DFT results

the (110) Li₃Au surface (Fm-3m) (thickness t = 11.0 Å) was studied in PBEsol, where its surface energy σ equals 0.73 J m-2.

Within SevenNet-l3i5 (machine-learned potential), the (100) surface of RbAuS (Cmcm) (16.5 Å film) is found to have a surface energy σ of 0.12 J m-2.

Within EAM (force field), the (10-11) AuAg surface (R-3m) (thickness t = 7.5 Å) is found to have a surface energy σ of 1.04 J m-2.

In substituting for Al in Au4Al (R-3m) (1 in 7) was studied in PBEsol, where its length of lattice vector a equals 2.998 Å, its c lattice constant equals 32.68 Å, its mean dopant–neighbour distance over the 12 closest atoms equals 2.897 Å and its atomic volume change ΔΩ/Ω0 equals 1.293 %.

Within PBE+D3(BJ), an isolated sheet of W₂Se₃Te (Pmc2₁) (thickness 1 layer) is found to have a mean nearest-neighbour (NN) spacing of 2.569 Å, a thickness d from the bottommost to the topmost atom of 3.585 Å, a length of lattice vector a of 3.342 Å and a lattice constant b of 5.774 Å.

Within r²SCAN, a neutral vacant Al site (6-fold site) in mullite-type Bi₂Al₄O₉ (supercell size: 30 atoms, reference: pure elements) (remark: doubtful: it includes the strain energy of another functional's geometry) is found to have a defect formation energy of 12.42 eV.

3R-CaSi₂ (R-3m) was studied in PET-OMat-S (machine-learned potential), where its cell volume per atom equals 22.6 Å^3/atom. In experiments on CaSi2 (P-3m1), the volume is 22.25 Å³/atom (diffraction).

Within PBE, Mg₆Al₃BS₁₂ (Pm) is found to have a calculated band-gap energy of 2.71 eV.

Within HSE06, the (11-20) CdInAlO₄ surface (R3m) (thickness t = 5.0 Å) is found to have a calculated smallest direct gap of 2.242 eV.

Within optB86b-vdW, LiZnPTe₂Se₂ (C2) (remark: doubtful: it includes the strain energy of another functional's geometry) is found to have a ΔHf of -0.33 eV atom⁻¹.

the (100) Cu2Sb-type MnAlGe surface (thickness t = 3.9 Å) was studied in LDA (remark: doubtful: it includes the strain energy of another functional's geometry), where its surface energy σ equals 1.73 J m-2.

PbMgSeTe (R3m) was studied in PBEsol, where its length of lattice vector a equals 4.215 Å and its c lattice constant equals 20.97 Å.

A neutral B interstitial in WGeSi (I4mm) (27-atom cell) was studied in PBEsol, where its maximum atomic displacement in the host lattice equals 0.263 Å.

Within r²SCAN+D3(BJ), an isolated sheet of Ge₃Si₃P₄As₂ (Cm) (2 ML) is found to have a calculated smallest direct gap of 1.408 eV.

An isolated sheet of In₄TeSSe₂ (Cm) (2 ML) was studied in r²SCAN+rVV10, where its mh* (harmonic average over directions) equals 2.309 m0.

Within LDA, a neutral H interstitial in Ga4TeSeS2 (P3m1) (32-atom cell, from the pure elements) is found to have a defect formation energy of 1.56 eV.